Simulation summary

orthorhombic zinc germanium dinitride (Pna2_1, no. 33), under biaxial strain of +3% in the (001) plane
functional: PBE+D3+U
theoretical band gap: 1.9 eV
experiment: unstrained ZnGeN2 (Pna21): band gap = 3.3 eV (approximate value)

β-InSe (P63/mmc)
functional: PET-OMAD-S+D3(BJ) (machine-learned potential)
stiffness matrix element C44: 7.38 GPa
isotropic Poisson ratio (VRH): 0.321

cubic Ba4Zr3PbO12 (Im-3m, no. 229)
functional: PBE
formation enthalpy: -2.9 eV atom⁻¹

orthorhombic Ag3Cu3Sn2 (Pmm2, no. 25), under biaxial strain of +0.75% in the (001) plane
functional: PBEsol
DOS near EF (about ±0.2 eV): 0.257 states/eV per atom
strain energy Es: 0.446 meV atom⁻¹
average in-plane stress (σxx + σyy)/2 (tensile > 0): 0.752 GPa

monoclinic SnPdSe4 (P2/m, no. 10)
functional: LDA
DOS near EF (about ±0.2 eV): 0.259 states/eV per atom

monoclinic LiNiO2 (lithium nickel dioxide) (C2/m, no. 12)
functional: PBEsol
minimum distance from Ni to its nearest neighbors: 1.887 Å

trigonal TaNb2CN2 (P3m1, no. 156)
functional: MACE-MPA-0 (machine-learned potential)
remark: without LO-TO splitting
highest optical phonon frequency at Γ: 530 cm-1

Hf2GeSiO8 (Cmm2)
functional: SevenNet-l3i5 (machine-learned potential)
formation enthalpy: -2.7 eV atom⁻¹

monoclinic Pt7PdGeSi7 (Pm, no. 6), under biaxial strain of +3% in the (001) plane
functional: PBE
DOS near EF (about ±0.4 eV): 0.252 states/eV per atom

cubic Sb (elemental antimony) (Pm-3m, no. 221), relaxed from Pm-3m
functional: WC
remark: doubtful
DOS near EF (about ±0.4 eV): 0.496 states/eV per atom

ZrSnGe2O8 (Cmmm)
functional: PBE
volume: 12 Å3/atom

wurtzite beryllium selenide (P6_3mc, no. 186), +3% biaxial strain in (0001), no Poisson relaxation
functional: rVV10
theoretical direct gap Eg,dir: 3.638 eV
experiment: unstrained BeSe (zincblende, F-43m): smallest direct gap = 5.5 eV (direct gap at zone centre)

monoclinic In3GaN4 (Cm, no. 8), Cm ordering, 46% unlike pairs
functional: SevenNet-0 (machine-learned potential)
formation enthalpy: -0.1 eV atom⁻¹

PbGeO2 (Cm)
functional: LDA
remark: doubtful
average electron effective mass: 0.50 m₀

WZ indium monophosphide
functional: GFN1-xTB (tight binding)
volume: 27 Å3/atom
experiment: InP (F-43m): volume = 25.27 Å³/atom (diffraction)

orthorhombic SnSiO4 (Cmmm, no. 65), under biaxial strain of -0.5% in the (001) plane
functional: WC
theoretical band gap: 2.2 eV